Within PBEsol, Mo1 O8 Ta1 V1 (Cm) is found to have a calculated E<sub>g</sub>^dir of 1.526 eV.
Within EAM (force field), Fe3 Ni3 Pt2 (P4mm) is found to have a B<sub>0</sub> of 184 GPa.
Within PBE+SOC, O6 Pb1 Sb2 (P-31m) (+1.5% biaxial strain in the (11-20) plane) is found to have a calculated E<sub>g</sub>^dir of 2.342 eV.
Within MACE-MPA-0 (machine-learned potential), Cl1 Rb1 (Pm-3m) (+1.2% biaxial strain in the (110) plane) is found to have a volume of 32.2 Å3/atom. In the lab, unstrained Cl1 Rb1 (Fm-3m) shows a volume of 35.63 Å³/atom (diffraction).
cubic BaZrO<sub>3</sub> (Pm-3m) (at 8 GPa, started as Amm2) was studied in PBEsol, where its ΔH relative to Pm-3m equals 0.00 meV atom⁻¹.
Within PBEsol, Al1 Sb1 (P4/mmm) is found to have a lowest zone-centre optic mode frequency (negative when imaginary) of 122.5 1/cm.
Al1 F3 (Pm-3m) was studied in r2SCAN, where its volume equals 11.6 Å3/atom. In experiments on Al1 F3 (R-3c), the volume is 10.90 Å³/atom (diffraction).
Within PBE, B2 CsBr is found to have an a of 4.392 Å, a mass per unit volume of 4.171 g/cm³ and a mean NN distance of 3.804 Å. Measurements on it find a = 4.29 Å (CsCl type) and a density of 4.456 g/cm³ (CsCl structure).
24R-SiC (R3m) (at 8 GPa) was studied in r2SCAN, where its m<sub>e</sub>* equals 0.46 m0. When SiC (phase not stated) at ambient pressure is measured, the electron mass is 0.6 m_e.
Fe3 La4 Mn1 Si4 (P-4m2) was studied in MACE-MPA-0 (machine-learned potential), where its G<sub>VRH</sub> equals 27.64 GPa, its aggregate Young's modulus Y (VRH) equals 69.87 GPa, its single-crystal elastic constant C11 equals 129.7 GPa, its single-crystal elastic constant C12 equals 31.57 GPa, its single-crystal elastic constant C13 equals 31.39 GPa and its single-crystal elastic constant C33 equals 47.56 GPa.
Ca1 N1 Se3 (R-3) was studied in LDA (remark: doubtful: it includes the strain energy of another functional's geometry), where its ΔH<sub>f</sub> equals -0.38 eV atom⁻¹.
Within PBEsol, InGaAl2N4 (Pm) (+0.75% biaxial strain in the (010) plane) is found to have a m<sub>e</sub>* of 0.19 m0.
Al2 Ni1 Rh1 (P4/mmm) was studied in MACE-MPA-0 (machine-learned potential) (remark: without LO-TO splitting), where its highest-frequency Γ mode without LO–TO splitting equals 367 1/cm.
Within PBE, MnTe (P63/mmc) is found to have an average Fermi velocity of 3.398 10⁵ m/s and a max. atomic spin moment m<sub>s</sub> of 3.764 μ_B. Measurements on it find an ordered moment of 4.62 μB (for Mn, at 2 K, by neutron diffraction, on a single crystal).
An ultrathin sheet of Pt1 Se2 (+4.8% biaxial strain in its plane) was studied in r2SCAN, where its strain-induced change in total energy equals 54.12 meV atom⁻¹ and its mean normal membrane stress (tension positive) equals 4.252 N/m.
B4N3P (P-6m2) was studied in GFN1-xTB (tight binding) (remark: doubtful: it relaxed to a cell whose proportions differ from the given one's by over 8%), where its volume equals 10.4 Å3/atom.